Simulation summary

When trigonal Mo2Ru2CP3 in #156 ((0001)-plane biaxial strain: +2.25%) is calculated with DFT (PBE), the volume is 13.7 Å3/atom.

When trigonal strontium calcium vanadium oxide (SrCa3V2O9) in #164 is calculated with r2SCAN meta-GGA, the net magnetic moment μ is 0.00 μ_B/atom.

When monoclinic Si5GeN8 in #6 ((001)-plane biaxial strain: +1.5%) is calculated with MACE-MPA-0 (machine-learned potential), the volume is 11.1 Å3/atom.

When orthorhombic W3MoSe4Te4 in #25 ((010)-plane biaxial strain: +3%) is calculated with PBE+D3(BJ), the hole effective mass m_h* harmonically averaged over directions is 0.929 m0 and the average of the two in-plane principal stresses (tension taken as positive) is 4.975 GPa.

We ran SevenNet-l3i5 (machine-learned potential) on monoclinic cobalt platinum nickel silicide (CoPtNi2Si4) in #6 and found that its ΔE_f is -0.57 eV atom⁻¹.

When zinc-blende InAs in F-43m is calculated with GFN1-xTB (tight binding) (remark: without LO-TO splitting), the highest Γ-point phonon frequency is 228 cm⁻¹. Experimentally, InAs (F-43m) has a highest zone-centre phonon of 214.8 cm⁻¹.

We ran PET-OMAD-S (machine-learned potential) on gamma-copper(I) iodide ((111)-plane biaxial strain: -1.5%) and found that its volume is 26.0 Å3/atom. When unstrained CuI (F-43m) is measured, the volume is 29.08 Å³/atom (diffraction).

When Sc2GaN3 in I4/mmm is calculated with DFT-LDA, the volume is 10.4 Å3/atom.

When tetragonal potassium scandium hafnium oxide (KScHf2O6) in #121 is calculated with MACE-MPA-0 (machine-learned potential), the ΔE_f is -3.28 eV atom⁻¹.

We ran DFT (PBEsol) on NbMo in Cmmm and found that its N(E) within ~0.2 eV of E_F is 0.598 states/eV per atom, its average electron speed at the Fermi level is 7.846 10⁵ m/s, its modulus of rigidity (Hill average) is 84.63 GPa, its E_Hill is 226.3 GPa, its Poisson's ratio (Voigt–Reuss–Hill average) is 0.337 and its polycrystalline longitudinal sound velocity is 5.979 km/s.

We ran r2SCAN meta-GGA on WC-type niobium nitride in #187 (uniaxially strained by -0.5% along [0001]) and found that its volume is 10.8 Å3/atom. Experiment gives unstrained NbN (P-6m2) a volume of 10.44 Å³/atom (diffraction).

When tetragonal lanthanum bismuth aluminum oxide (LaBiAl2O6) in #121 is calculated with SevenNet-0+D3(BJ) (machine-learned potential), the volume is 10.8 Å3/atom.

When Hf2ZrC3 in I4/mmm (on the lattice of Hf2TaC3) is calculated with DFT (PBE), the N(E) within ~0.2 eV of E_F is 0.133 states/eV per atom.

When tetragonal barium scandium niobium oxide (Ba2ScNbO6) in #123 (uniaxial ε_[110] = +3%, ε_⊥ = 0) is calculated with revTPSS (remark: doubtful), the hole effective mass m_h* harmonically averaged over directions is 1.602 m0.

We ran DFT (PBE) on trigonal Si6CGe5 in #156 and found that its volume is 20.2 Å3/atom.

We ran LAK on ScInN2 in R-3m and found that its calculated min. direct gap is 3.132 eV.

When C40 tungsten disilicide is calculated with PW91 (remark: doubtful: so small a gap may close between the k-points), the calculated energy band gap is 0.02 eV. When WSi2 (hexagonal, P6222) is measured, the band gap is 0.4 eV (film, resistivity vs temperature).

When hexagonal VB2 (vanadium diboride) in #191 (lattice fixed to that of NbB2) is calculated with DFT (PBEsol), the average nearest-neighbour interatomic distance is 2.000 angstrom and the ⟨d_NN⟩ (V site, 12-fold coordination) is 2.428 angstrom.

When monoclinic cadmium zinc selenide (Cd3ZnSe4) in #6 (uniaxially strained by +2.4% along [100]) is calculated with Stillinger-Weber (force field), the volume is 26.7 Å3/atom.

When wurtzite zinc sulfide (initialized in the wurtzite phase) is calculated with PET-MAD-S 1.6 (machine-learned potential), the ΔE_f is -1.02 eV atom⁻¹. When ZnS (sphalerite, F-43m) is measured, the formation enthalpy is -205.98 kJ/mol (298.15 K).

When monoclinic ruthenium platinum iridium silicide (Ru2PtIrSi4) in #6 is calculated with DFT (PBE), the N(E) within ~0.2 eV of E_F is 0.265 states/eV per atom.

We ran DFT (PBE) on trigonal indium gallium aluminum nitride (InGaAl2N4) in #156 and found that its average electron effective mass is 0.19 m0.

When trigonal lanthanum scandium gallium nitride (LaScGaN3) in #156 (lattice fixed to that of YScGaN3) is calculated with DFT (PBE), the average nearest-neighbour interatomic distance is 2.239 angstrom and the ⟨d_NN⟩ (La site, 6-fold coordination) is 2.458 angstrom.

When cubic Pd-Ru compound PdRu3 in #221 is calculated with PW91, the N(E) within ~0.2 eV of E_F is 1.167 states/eV per atom and the average electron speed at the Fermi level is 5.204 10⁵ m/s.